Simulation summary

Within GGA-PBEsol, ordered MgS0.5Se0.25Te0.25 [P3m1, No. 156] (under biaxial strain of +1% in the (0001) plane) is found to have a unit-cell parameter a of 4.248 Å, a c lattice constant of 13.34 Å, a density of 2.931 g/cc, a ⟨d_NN⟩ of 2.518 Å, a minimum first-shell distance around Mg of 2.440 Å and a maximum distance from Mg to its first-shell neighbors of 2.810 Å.
Within r²SCAN, Ru3CoAl4 [I4/mmm, No. 139] (under biaxial strain of +0.5% in the (110) plane) is found to have an ε_⊥ (normal to the (110) plane) of -0.392 %.
Within PET-OMat-S (machine-learned potential), TiVCr2N4 [Pmm2] (at 4.5 GPa) is found to have a volume of 9 Å³ per atom.
When AgInSe2 (I-42d) is measured, the band gap is 1.18 eV. AISe (AgInSe2) [R-3m, No. 166] was studied in MS1, where its calculated E_g equals 0.0 eV.
Ta2VFe3 [R-3m, No. 166] was studied in DFT-LDA (remark: doubtful), where its Voigt–Reuss–Hill shear modulus equals 110.3 GPa, its polycrystalline Young's modulus (Hill) equals 292.8 GPa, its elastic constant C11 equals 464.6 GPa, its elastic constant C12 equals 176.2 GPa, its elastic constant C13 equals 199.9 GPa and its elastic constant C33 equals 453.9 GPa.
ordered GaAsSe1.5Te1.5 [P2/m, No. 10] (uniaxial strain ε = -1% along [010]) was studied in PET-MAD-S 1.6 (machine-learned potential), where its volume equals 26 Å³ per atom.
Experiment gives unstrained LaFeO3 (orthorhombic perovskite, Pnma) a saturation moment per atom of 0.0088 μB (single crystal, in a saturating field, weak ferromagnetic moment of canted antiferromagnet). rhombohedral lanthanum iron oxide (uniaxial strain ε = -2% along [11-20]) was studied in r²SCAN, where its net magnetization equals 1.0 μB/atom.
When unstrained InN (P63mc) is measured, the band gap is 0.7 eV (photoluminescence). indium mononitride (InN) (under biaxial strain of +0.75% in the (0001) plane) was studied in r²SCAN (remark: doubtful: the gap is so narrow that the bands may be crossed or inverted), where its calculated direct band gap equals 0.088 eV.
When BiOF (P4/nmm) is measured, the volume is 14.57 Å³/atom (diffraction). Within rVV10, bismuthyl fluoride (BiOF) [R-3m, No. 166] is found to have a volume of 16 Å³ per atom.
Cs2CdClI3 [Immm, No. 71] was studied in r²SCAN, where its Debye temperature Θ_D from the average sound velocity equals 102.9 K.
PbCa3O4 [Pm-3m, No. 221] was studied in SCAN+rVV10, where its volume equals 15 Å³ per atom.
MoCu3 [Pmmn, No. 59] was studied in WC (remark: doubtful: it includes the strain energy of another functional's geometry), where its enthalpy of formation equals 0.3 eV/atom.
Within LAK, Nb2MoGe2Si4 [C2, No. 5] (at 6 GPa) is found to have an average DOS within approximately ±0.2 eV of the Fermi level of 0.300 states/eV per atom.
Within PET-OMat-S (machine-learned potential), InGa6N4Sb3 [Cm, No. 8] is found to have an enthalpy of formation of 0.0 eV/atom.
Measurements on SnO2 (Pbcn) find a band gap of 3.74 eV (film, optical transmission). Within SOGGA, α-PbO2-type tin(IV) oxide [Pbcn, No. 60] ((100) in-plane biaxial strain of -4.5%, no out-of-plane cell relaxation) is found to have a calculated direct band gap of 2.073 eV.
Within SG4, hemusite (Cu6SnMoS8) (shear strain of +5.4% between the [110] and [001] directions) is found to have an average electron effective mass of 0.18 m₀.
Within r²SCAN, ScBiS [P4/nmm] is found to have a volume of 24 Å³ per atom.
Within GGA-PBEsol, HfO2 [Pmn21] (+2.25% shear strain between [100] and [010]) is found to have an E_strain of 1.602 meV atom⁻¹ and a shearing stress of 2.061 GPa.
TiTa2W8 [C2/m, No. 12] was studied in HSE, where its calculated E_g equals 0.0 eV.
Within HSE, WAl5 [R32, No. 155] is found to have a volume of 15 Å³ per atom.
Eu4Sb2O [I4/mmm, No. 139] (under biaxial strain of +1.6% in the (001) plane) was studied in HSE, where its calculated E_g equals 0.0 eV.
NaAg2AlBr6 [Fm-3m] was studied in GGA-PBEsol (remark: doubtful), where its harmonic mean of the directional hole effective masses equals 1.125 m₀.
TaTiAl10 [R-3, No. 148] ((11-20) in-plane biaxial strain of -1.5%, no out-of-plane cell relaxation) was studied in r²SCAN, where its ⟨d_NN⟩ equals 2.705 Å, its minimum first-shell distance around Ta equals 2.729 Å and its maximum distance from Ta to its first-shell neighbors equals 2.871 Å.
In the lab, unstrained InSe (P63/mmc) shows a highest zone-centre phonon of 226.7 cm⁻¹ (single crystal, Raman). beta-indium(II) selenide (uniaxial strain ε = -2% along [0001]) was studied in PET-MAD-S 1.6+D3(BJ) (machine-learned potential) (remark: without LO-TO splitting), where its ω_max(Γ) equals 233 cm⁻¹.
Nb3In [P4/mmm, No. 123] was studied in r2SCAN+SOC (remark: doubtful), where its mean Fermi speed equals 3.211 10⁵ m/s.
Zr2MnRh [P4/mmm, No. 123] (P4/mmm-ordered, unlike-pair fraction 67%) was studied in GGA-PBEsol, where its volume equals 16 Å³ per atom.
Ca2UP2O10 [C2/m, No. 12] was studied in r2SCAN+D3(BJ), where its calculated direct band gap equals 2.304 eV.
InYAl2N4 [P3m1] (-3% biaxial strain in the (0001) plane) was studied in HSE, where its calculated direct band gap equals 2.380 eV.
PbSi8C [R3m, No. 160] was studied in PET-MAD-S 1.6 (machine-learned potential), where its enthalpy of formation equals 0.4 eV/atom.
SO3 [P21/c] (-1% uniaxial strain along [001]) was studied in DFT-LDA, where its calculated E_g equals 5.6 eV.
Within r²SCAN, ZrV2C2 [R-3m] is found to have a density of 6.094 g/cc, a ⟨d_NN⟩ of 2.092 Å, a unit-cell parameter a of 3.066 Å, a c lattice constant of 21.81 Å and an average Zr-site bond length (6 nearest neighbors) of 2.328 Å.
cesium metatantalate (CsTaO3) [Pm-3m, No. 221] was studied in GGA-PBEsol, where its average electron effective mass equals 0.39 m₀.